First-principles data

PbBi2Te4 [I-4m2] by SevenNet-0 (machine-learned potential) -> volume 37.8 Å³ per atom
MgZn5Te6 [R3] by GGA-PBEsol -> hole mass (harmonic mean over directions) 0.249 m_e
anti-Ruddlesden–Popper Ca4As2O, +1% [001] uniaxial strain by MACE-MPA-0 (machine-learned potential) -> energy relative to the unstrained cell 0.610 meV/atom, uniaxial stress, positive in tension 0.834 GPa
monoclinic TlBiTeSe [C2/m] by GGA-PBE -> volume 33.3 Å³ per atom
orthorhombic TaPt3 [Pmmn] by GGA-PBEsol -> density of states within about 0.2 eV of the Fermi level 0.554 states/eV per atom
monoclinic K4AgAuBi2 [C2/m] by GGA-PBEsol -> mean electron mass 0.25 electron masses
orthorhombic SrSi6N8 [Imm2] by HSE06@PBE -> calculated band gap 4.49 eV [lab value: band gap = 3.6 eV (powder, diffuse reflectance edge)]
cubic Li2WO4 [Fd-3m], under biaxial strain of +1.2% in the (001) plane by HSE06@PBE -> calculated smallest direct gap 6.508 eV
tetragonal MgNb2O6 [P-421m] by GGA-PBEsol -> energy of formation -2.82 eV per atom [lab value: MgNb2O6 (Pbcn): formation enthalpy = -2576 kJ/mol, or -2.966 eV/atom (powder, DSC heat of reaction of MgO with Nb2O5)]
trigonal ZrSSe [P-3m1] by PBE+D3(BJ) (remark: doubtful: differences from other cells or methods may come from unequal k-meshes, smearings or other settings) -> shear modulus (Hill average) 25.66 GPa, Young's modulus (Hill average) 62.35 GPa, elastic constant C11 113.9 GPa, elastic constant C12 20.66 GPa, elastic constant C13 10.71 GPa, elastic constant C33 47.59 GPa
monoclinic PdPt3Ge2Si2 [Pm] by SevenNet-l3i5 (machine-learned potential) -> volume 16.2 Å³ per atom
trigonal Te [P3121], under biaxial strain of +2% in the (0001) plane by PET-OMat-S (machine-learned potential) -> lowest optical phonon at the zone centre (negative if imaginary) 76.35 cm⁻¹
monoclinic Y2Si2O7 [P21/m], +2% [100] uniaxial strain by r²SCAN -> hole mass (harmonic mean over directions) 4.434 m_e
tetragonal SrAsNO2 [P4/mmm] by GGA-PBEsol -> density of states within about 0.4 eV of the Fermi level 0.242 states/eV per atom
CuBr2, free-standing 2D crystal by GGA-PBEsol -> mean distance to the nearest neighbour 2.537 Å, height between the outermost atoms 2.873 Å, lattice constant a 3.622 Å, mean distance from the Cu site to its 6 nearest neighbours 2.537 Å
tetragonal PdAu2Sn2Sb [P-4m2] by r²SCAN+rVV10 (remark: doubtful: it includes the strain energy of another functional's geometry) -> energy of formation -0.02 eV per atom